Computed values

r²SCAN+U gives La2MnRhO6 (C2/m) a net magnetization of 0.0 μB per atom. As measured, LaRh0.5Mn0.5O3 (perovskite, partially B-site disordered, Pnma) has a saturation moment per atom of 0.34 μB (film, 10 K, SQUID magnetometry).
DFT (r2SCAN) gives Cs4KAg3F12 (I4/mmm) an effective mass of electrons of 1.70 mₑ.
DFT (r2SCAN) gives W4FeIr5 (P4/mmm) an average Bader volume per W atom of 13.0 Å^3, an average Bader volume per Fe atom of 9.6 Å^3 and an average Bader volume per Ir atom of 16.8 Å^3.
r²SCAN+rVV10 shifted to the HSE06 gap predicts that SeAt (P-1) has a refractive index at 21° from [001] at a wavelength of 589 nm of 3.06, a n (λ = 589 nm, E at 42° to a) of 2.82 and a n(589 nm) at 11° from the b axis of 4.40.
r²SCAN+rVV10 gives RbRe2O2F9 (P2/c) an effective mass of electrons of 33.00 mₑ.
DFT (r2SCAN) predicts that Sc2MoRu3 (Cmmm) has an ε_1 at 633 nm of 6.6 and an optical dielectric constant (imaginary part, 633 nm) of 37.
r²SCAN+U predicts that Mg2MnTaO6 (P2_1/m) has an unsigned quadrupole coupling constant (QCC) of Ta of 1959 MHz and a max. NQR freq. (Ta) of 390 MHz.
DFT (r2SCAN) gives La6RuIrAu2 (P2_1/c) a V_zz(Ru) of 3.41 ×10²¹ V/m², an EFG asymmetry parameter η at the Ru site of 0.58, an unsigned quadrupole coupling constant (QCC) of Ru of 37.9 MHz and a max. NQR freq. (Ru) of 10.8 MHz.
r²SCAN shifted to the HSE06 gap gives YIn2IO8 (Cmmm) a calculated E_onset − E_g of 1.05 eV, an optical absorption edge at 10 μm⁻¹ (direct transitions only) of 4.06 eV, a 589 nm absorption coefficient due to k-conserving transitions of 0.70 per μm and an ideal solar cell efficiency for a 0.5 μm thick absorber with direct absorption only of 12.7 %.
r²SCAN+rVV10 gives CaSbS2I (C2/m) an electron effective mass along the b axis of 0.19 mₑ, an electron effective mass at 20° from the normal to the ab plane of 1.1 mₑ and an effective mass of electrons at an angle of 15° to [10−1] of 4.5 mₑ.
DFT (r2SCAN) predicts that Na3TmY2S6 (C2/m) has a m_e* along a of 0.51 mₑ, an electron effective mass along the b axis of 0.51 mₑ and an effective electron mass along c* of 0.74 mₑ.
DFT (r2SCAN) gives Rb2Rh2US6 (C2/m) a per-atom electron population of the occupied Rb(4p) states of 6.0, a band center ε_4p − E_VBM of occupied Rb states of -12.16 eV, a per-atom electron population of the occupied Rh(4d) states of 7.8, a band center ε_4d − E_VBM of occupied Rh states of -3.08 eV, a per-atom electron population of the occupied U(6d) states of 2.4 and a per-atom electron population of the occupied U(5f) states of 3.0.
DFT (r2SCAN) gives RuAuZn2 (P4/mmm) a Ru 4d partial density of states at the Fermi level per eV per Ru atom of 1.62, an Au 5d partial density of states at the Fermi level per eV per Au atom of 0.064 and a Zn 3d partial density of states at the Fermi level per eV per Zn atom of 0.030.
DFT (r2SCAN) predicts that Ca6Ag2P (P21/c) has an average Bader volume per Ca atom of 20.9 Å^3, an average Bader volume per Ag atom of 62.9 Å^3 and an average Bader volume per P atom of 40.0 Å^3.
DFT (r2SCAN) predicts that Hf3ZrAs2P2 (P3m1) has a density of states at the Fermi level of 0.24 per eV per atom.
DFT (r2SCAN) gives MnZnGa2 (P4/mmm) an imaginary dielectric function ε_2 (interband only) at 3 eV of 20 and an imaginary dielectric function ε_2 (interband only) at 5 eV of 8.3.